Compound, Symmetry, System, Method, Remark, Result, expt.
gaseous AlBr, -, -, ωB97M-V//PBE0-D3(BJ), -, spin multiplicity of the ground state 1, -
LiCu2Ge, Fm-3m, -, RPBE, -, lattice parameter a 5.9798 Å, a = 5.892 Å (diffraction)
otherwise Cl-covered Si(001)-2×1 with rebonded SB steps, -, "reaction CH3* + H* → CH4(g) (recombinative desorption) at two neighbouring rebonded atoms at a step's foot (Ge-CH3 and Ge-H), 4.73 nm² cell", r2SCAN+rVV10, "not checked against measurements; a state with two lone dangling bonds may have a lower, spin-polarized form", "energy change of reaction, final state = separated products 1.42 eV; energy of reaction to the adsorbed products (desorption not included) 1.29 eV; ΔE_des of the gaseous product 0.13 eV", -
Al5Mo, R-3c, interstitial Al, RPBE + defect scattering theory, not checked against measurements; a host atom left its site as it relaxed; may depend on the cell's size; another form has nearly the same energy; may not be converged with the cell's size, isotropic average of the dilute-limit defect resistivity per at.% 21.9 μΩ cm per at.%, -
Al(CH3CH(CH2)CH3)Cl2 adsorbed on Al-terminated Al3Ti(110), -, -, r2SCAN+rVV10//rev-vdW-DF2, the same calculation in rev-vdW-DF2 missed its lab check, "binding energy to the surface (negative if bound) -1.99 eV; formation energy relative to Al(s), CH4(g), HCl(g) and H2(g) -1.35 eV", -
"a-InGaZnO4 (low density, 4.75 g/cc)", -, "Ga atom (bonded to 4 O; 2.85 Å from the defect) at interstitial H (charge -1; as a hydroxyl; nearest metals In at 2.7 Å, In at 2.8 Å, In at 2.8 Å, Ga at 2.8 Å and Ga at 2.9 Å)", DFT-r2SCAN, "not checked against measurements; a learned potential made the glass; it may ionize in a larger cell; metals trap two of the electrons, and in HSE06 such forms are almost never as stable as charge +1; includes a lasting rearrangement of the glass; without the cell's charged background, about 0.2 eV higher per unit of positive charge; with the core hole its sign may differ", Ga 1s BE shift (initial state only) vs. mean Ga BE of the defect-free film 0.26 eV; initial-state chemical shift of the Ga 1s XPS binding energy from the same atom's defect-free value 0.13 eV, -
the gas-phase reaction Sc(NEtMe)3 + NH3 → Sc(NH2)(NEtMe)2 + HNEtMe, -, -, transition-state theory on ωB97M-V//PBE0-D3(BJ), not checked against measurements; the saddle lies below the separated products; the reactants first form a complex; the barrier from the reactants' complex may be much higher, log10 of the effective first-order rate constant in s⁻¹ for 100 Pa of coreactant at 400 °C 6.6, -
gaseous RhCl3, -, 10 Pa in a N2 background of 100 Pa, ωB97M(2)//PBE0-D3(BJ), not checked against measurements; a ground state's spin is unsure, lg of the equilibrium fraction of formula units occurring as monomers at 100 °C -8.0; lg of the equilibrium fraction of formula units occurring as monomers at 200 °C -4.9; lg of the equilibrium fraction of formula units occurring as monomers at 300 °C -2.9; lg of the equilibrium fraction of formula units occurring as monomers at 400 °C -1.5, -